Computed values

Calculations on MgY4ScRu2 (R-3m) with PET-OMat-S (machine-learned potential) yield a shear modulus (VRH average) of 11.41 GPa, a Hill Young's modulus EH of 32.44 GPa, a C11 of 83.57 GPa, a C12 of 61.14 GPa, a C13 of 61.15 GPa and a C33 of 85.85 GPa.
Calculations on InGa2Al3Sb6 (Pm) with PET-OMat-S+D3(BJ) (machine-learned potential) yield a shear modulus (VRH average) of 26.42 GPa and a Hill Young's modulus EH of 67.50 GPa.
With PET-MAD-S 1.6 (machine-learned potential), we obtain for ordered AlP0.375As0.625 (Cm) (ordering with Cm symmetry, 46% of pairs unlike) a shear modulus (VRH average) of 42.29 GPa, a Hill Young's modulus EH of 106.0 GPa, a Hill-averaged Poisson ratio of 0.253, a hardness (Vickers, empirical estimate) of 6.386 GPa, a longitudinal sound speed in the polycrystalline material of 6.301 km s⁻¹ and a vt (polycrystal) of 3.622 km s⁻¹.
As measured, RuGa2 (Fddd) has a Debye temperature of 450 K (orthorhombic TiSi2 type, ceramic, from elastic constants, ultrasonic pulse echo). Calculations on RuGa2 (Fddd) with PBEsol yield a shear modulus (VRH average) of 98.70 GPa, a Hill Young's modulus EH of 250.5 GPa, a Hill-averaged Poisson ratio of 0.269, a longitudinal sound speed in the polycrystalline material of 5.704 km s⁻¹, a vt (polycrystal) of 3.206 km s⁻¹ and a θD from elastic constants of 442.1 K.
Calculations on MoAg (P-6m2) with EAM (force field) yield a shear modulus (VRH average) of 40.13 GPa, a Hill Young's modulus EH of 109.4 GPa, a C11 of 195.8 GPa, a C12 of 122.4 GPa, a C13 of 82.31 GPa and a C33 of 228.2 GPa.
With PET-OMat-S+D3(BJ) (machine-learned potential), we obtain for CsRbMgSe2 (P-4m2) a shear modulus (VRH average) of 9.68 GPa, a Hill Young's modulus EH of 25.77 GPa, a C11 of 34.64 GPa, a C12 of 24.67 GPa, a C13 of 17.43 GPa and a C33 of 41.00 GPa.
With MACE-MPA-0 (machine-learned potential), we obtain for ordered Ta1.5Nb1.5CAs2 (P-3m1) a shear modulus (VRH average) of 48.17 GPa, a Hill Young's modulus EH of 132.4 GPa, a C11 of 228.9 GPa, a C12 of 114.9 GPa, a C13 of 166.6 GPa and a C33 of 267.8 GPa.
With r2SCAN, we obtain for BaSr2MgGe2O8 (P-3m1) a shear modulus (VRH average) of 61.33 GPa, a Hill Young's modulus EH of 153.0 GPa, a C11 of 173.9 GPa, a C12 of 60.21 GPa and a C13 of 45.19 GPa.
Calculations on ordered Hf0.5Zr0.25Ti0.25Si (Pm) with PET-MAD-S 1.6 (machine-learned potential) yield a shear modulus (VRH average) of 91.69 GPa, a Hill Young's modulus EH of 224.8 GPa, a Hill-averaged Poisson ratio of 0.226, a longitudinal sound speed in the polycrystalline material of 5.840 km s⁻¹, a vt (polycrystal) of 3.475 km s⁻¹ and a θD from elastic constants of 448.7 K.
Calculations on ordered CuInS1.5Se0.5 (C2) with PET-OMat-S (machine-learned potential) yield a shear modulus (VRH average) of 23.87 GPa and a Hill Young's modulus EH of 63.38 GPa.
Calculations on Ti4CN3 (Pm-3m) with PET-OMat-S (machine-learned potential) yield a shear modulus (VRH average) of 174.3 GPa, a Hill Young's modulus EH of 428.7 GPa, a C11 of 528.3 GPa, a C12 of 132.7 GPa, a C44 of 160.2 GPa and a Hill-averaged Poisson ratio of 0.230.
Calculations on WGe2SiO8 (C2/m) with LDA yield a shear modulus (VRH average) of 153.8 GPa and a Hill Young's modulus EH of 383.7 GPa.
Calculations on CsAu3Se2 (P-3m1) (same cell size and shape as RbAu3Se2) with PBE yield a shear modulus (VRH average) of 4.74 GPa, a Hill Young's modulus EH of 12.52 GPa, a C11 of 22.08 GPa, a C12 of 9.77 GPa and a C13 of 9.73 GPa.
With PET-MAD-S 1.6 (machine-learned potential), we obtain for AsGa2AlN4 (Pm) a shear modulus (VRH average) of 77.94 GPa and a Hill Young's modulus EH of 199.3 GPa.
Calculations on Al3Ga3P2As4 (Cm) with PET-OMat-S (machine-learned potential) yield a shear modulus (VRH average) of 41.76 GPa, a Hill Young's modulus EH of 104.0 GPa, a Hill-averaged Poisson ratio of 0.244, a hardness (Vickers, empirical estimate) of 6.306 GPa, a longitudinal sound speed in the polycrystalline material of 5.572 km s⁻¹ and a vt (polycrystal) of 3.240 km s⁻¹.
With PET-OMat-S (machine-learned potential), we obtain for ordered AlAs0.5Sb0.5 (Cm) a shear modulus (VRH average) of 32.65 GPa and a Hill Young's modulus EH of 82.10 GPa.
With PET-OMat-S (machine-learned potential), we obtain for CoRu2Ni (P-6m2) a shear modulus (VRH average) of 114.2 GPa, a Hill Young's modulus EH of 294.5 GPa, a C11 of 394.4 GPa, a C12 of 157.6 GPa, a C13 of 143.5 GPa and a C33 of 421.3 GPa.
Calculations on Ir3AgCu4Al8 (Cm) with PET-OMAD-S (machine-learned potential) yield a shear modulus (VRH average) of 37.63 GPa and a Hill Young's modulus EH of 103.4 GPa.
With PBE, we obtain for zincblende Si0.5Ge0.5 a shear modulus (VRH average) of 55.30 GPa, a Hill Young's modulus EH of 133.0 GPa, a C11 of 130.3 GPa, a C12 of 46.78 GPa and a C44 of 66.71 GPa.
With Stillinger-Weber (force field), we obtain for ordered Cd0.5Hg0.5S0.5Se0.5 (P3m1) a shear modulus (VRH average) of 28.10 GPa, a Hill Young's modulus EH of 72.62 GPa, a C11 of 98.07 GPa, a C12 of 40.37 GPa, a C13 of 36.46 GPa and a C33 of 102.1 GPa.
With PET-MAD-S 1.6 (machine-learned potential), we obtain for Zn2SnPCl3 (P4/mmm) a shear modulus (VRH average) of 28.52 GPa, a Hill Young's modulus EH of 72.84 GPa, a C11 of 124.5 GPa, a C12 of 36.40 GPa, a C13 of 23.70 GPa and a C33 of 84.70 GPa.
In experiments on Cu2O (Pn-3m), the shear modulus is 10.3 GPa (Cu2O type, 293 K, Hill average from single-crystal elastic constants, ultrasonic pulse), the Young's modulus is 30.12 GPa (cuprite, 293 K), the C11 is 121 GPa (cuprite, simple cubic, quoted earlier experiment), the C12 is 100.3 GPa (pulse-echo), the C44 is 13.6 GPa (cuprite, 293 K) and the Poisson's ratio is 0.454 (single crystal, ultrasonic). With PBEsol, we obtain for cuprite Cu2O (remark: doubtful) a shear modulus (VRH average) of 4.35 GPa, a Hill Young's modulus EH of 12.92 GPa, a C11 of 153.7 GPa, a C12 of 137.3 GPa, a C44 of 2.77 GPa and a Hill-averaged Poisson ratio of 0.485.
Calculations on AgV2Sb3 (P-4m2) with PET-OMat-S (machine-learned potential) yield a shear modulus (VRH average) of 38.35 GPa, a Hill Young's modulus EH of 101.8 GPa, a C11 of 124.5 GPa, a C12 of 102.1 GPa, a C13 of 66.17 GPa and a C33 of 165.2 GPa.
With LDA, we obtain for InSbSe2Te (R3m) a shear modulus (VRH average) of 15.58 GPa, a Hill Young's modulus EH of 41.70 GPa, a C11 of 87.91 GPa, a C12 of 39.54 GPa and a C13 of 29.51 GPa.